With PBEsol, we obtain for a Zr-for-Ca substitution in CaCu$_5$ (P6/mmm, no. 191) (1 in 6) a density of states within about 0.4 eV of the Fermi level of 0.442 states/eV per atom.

With PBE+D3, we obtain for a neutral Te vacancy in rocksalt gallium(II) telluride (32-atom cell) a density of states within about 0.4 eV of the Fermi level of 0.385 states/eV per atom.

With r2SCAN, we obtain for the (010) surface of SnSi3 (Fmm2) (14.5 Å film, hydrogen-capped) an ionization energy of 4.48 eV.

With PBEsol, we obtain for ordered Ga$_{0.6}$Al$_{0.4}$P$_{0.6}$As$_{0.4}$ (Imm2, no. 44) a hole mass (harmonic mean over directions) of 0.211 m_e, a shear modulus (Hill average) of 46.38 GPa and a Young's modulus (Hill average) of 116.5 GPa.

With PBE, we obtain for MoCoSi (F$\bar{4}$3m, no. 216) a density of states within about 0.2 eV of the Fermi level of 1.264 states/eV per atom, a mean Fermi velocity of 1.809 10⁵ m/s, a spin polarisation near the Fermi level of 52.57 % and a largest spin moment on one atom of 0.444 μB.

Measurements on HfC (Fm-3m) find a = 4.64 Å (powder, X-ray diffraction) and a density of 12.67 g/cm³ (rock salt, theoretical density). With LDA, we obtain for rock-salt HfC (Fm-3m) a lattice constant a of 4.578 Å, a density of 13.19 g/cm³, a mean distance to the nearest neighbour of 2.289 Å and a mean distance from C to its 6 nearest neighbours of 2.289 Å.

Calculations on Sr$_2$VTaO$_6$ (P4/mmm, no. 123) with PBE yield a volume of 12.8 Å³ per atom.

Calculations on the PtCuAl$_3$(11$\bar{2}$0) surface (P3m1, no. 156) (6.4 Å film) with LDA (remark: doubtful: it includes the strain energy of another functional's geometry) yield a surface energy of 1.61 J/m².

In the lab, WC (P-6m2) shows a mean surface energy of 2.8 J/m². Calculations on the (001) surface of WC (Cmcm) (8.9 Å film) with PBE (remark: doubtful: it includes the strain energy of another functional's geometry) yield a surface energy of 3.22 J/m².

With r2SCAN, we obtain for the δ-Pd$_2$Al$_3$(0001) surface (10.4 Å film) a theoretical band gap of 0.00 eV.

Calculations on the fluorite-type cobalt disilicide(111) surface (Fm$\bar{3}$m, no. 225) (12.3 Å film) with RPBE yield a density of states within about 0.2 eV of the Fermi level of 0.518 states/eV per atom.

Calculations on the neutral O self-interstitial in cesium superoxide (I4/mmm, no. 139) (under -2% of biaxial strain in the (001) plane, 24-atom cell) with r²SCAN+SOC yield a density of states within about 0.4 eV of the Fermi level of 1.169 states/eV per atom.

Calculations on Rb$_2$LiInCl$_6$ (R$\bar{3}$m, no. 166) with SevenNet-0 (machine-learned potential) yield a highest zone-centre vibration of the computed cell of 303.2 cm⁻¹.

With r²SCAN+D4, we obtain for a N-for-O substitution in InGaO$_3$ (R$\bar{3}$, no. 148) (1 in 24) a net spin moment of the cell of 1 μB and a largest spin moment on one atom of 0.620 μB.

Calculations on the (11-20) surface of PdAu (R-3m) (9.8 Å film) with rSCAN (remark: doubtful: it includes the strain energy of another functional's geometry) yield a surface energy of 1.40 J/m².

With PBE, we obtain for a (10$\bar{1}$0) thin film of niobium mononitride (about 8 Å thick, with Hf for the outermost Nb) a density of states within about 0.2 eV of the Fermi level of 0.374 states/eV per atom.

Calculations on PdNi$_2$ (C2/c, no. 15) with PET-OMat-S (machine-learned potential) yield a bulk modulus of 189 GPa.

With PBEsol, we obtain for the (11-20) surface of SnSiC2 (R3m) (5.0 Å film) a mean distance to the nearest neighbour of 1.841 Å, a distance between the film's outermost nuclei of 3.664 Å and a shortest distance between two atoms of 1.597 Å.

Calculations on TaFe$_2$ (Fd$\bar{3}$m, no. 227) with PBE yield a density of states within about 0.4 eV of the Fermi level of 1.214 states/eV per atom, a spin polarisation near the Fermi level of -11.87 % and a largest spin moment on one atom of 1.316 μB.

In experiments on bulk Si (Fd-3m), the smallest direct gap is 3.5 eV (298 K, at zone centre). With HSE06, we obtain for the (111) surface of diamond cubic Si (Fd-3m) (12.6 Å film, hydrogen-capped) a theoretical smallest direct gap of 2.442 eV.

Calculations on a neutral O vacancy (site 2 of 8) in ordered Zr$_{0.25}$Ti$_{0.75}$O$_2$ (Pm, no. 6) (24-atom cell, from the pure elements) with PBEsol yield a formation energy of 6.20 eV.

Calculations on the ordered WSi$_{1.5}$Ge$_{0.5}$(010) surface (Amm2, no. 38) (4.6 Å film) with r2SCAN yield a surface energy of 2.16 J/m².

Calculations on Al4As3P (P-43m) with PBEsol yield a density of 3.389 g/cm³, a mean distance to the nearest neighbour of 2.415 Å, a lattice constant a of 5.627 Å, a mean distance from As to its 4 nearest neighbours of 2.451 Å and a mean distance from P to its 4 nearest neighbours of 2.393 Å.

With MACE-MPA-0 (machine-learned potential), we obtain for the TiWO$_5$(100) surface (Pmn2$_1$, no. 31) (7.6 Å film) a surface energy of 0.49 J/m².

With PBEsol, we obtain for a Si-for-Al substitution in D03-ordered triiron aluminide (1 in 8) a substitution energy of -0.81 eV.

Calculations on the (110) surface of Fe2PtPd (P4/mmm) (7.7 Å film) with PBE yield a density of states within about 0.2 eV of the Fermi level of 0.995 states/eV per atom, a spin polarisation near the Fermi level of -62.60 % and a largest spin moment on one atom of 3.138 μB.

Calculations on a sheet of Zr3HfSe8 (Pmm2) (2 layers) with PBE+D3(BJ) (remark: doubtful) yield an ionization energy of 5.87 eV.

Calculations on WSSe (Pm, no. 6) with PBE+D3(BJ) yield a lattice constant a of 5.567 Å, a lattice constant b of 3.216 Å, a lattice constant c of 12.49 Å, a density of 8.756 g/cm³, a mean distance to the nearest neighbour of 2.449 Å and a β of the conventional cell of 90.00 °.

With PBE, we obtain for Sc substituting for Ta in TaNbC2 (P3m1) (1 in 9) a lattice constant a of 3.068 Å, a lattice constant c of 5.748 Å, a mean distance from the doped site to its 6 nearest neighbours of 2.370 Å and a change in volume per atom of 0.712 %.

With r2SCAN, we obtain for the CaCuP(11$\bar{2}$0) surface (P6$_3$/mmc, no. 194) (4.0 Å film) an electron affinity of 2.74 eV.

With SevenNet-0+D3(BJ) (machine-learned potential), we obtain for CsLiTeO$_4$ (I$\bar{4}$, no. 82) a formation energy of -1.53 eV per atom.

Experiment gives BaTiO3 (R3m) a volume of 12.84 Å³/atom (diffraction). With SevenNet-l3i5 (machine-learned potential), we obtain for rhombohedral BaTiO3 (R3m) a volume of 13.6 Å³ per atom.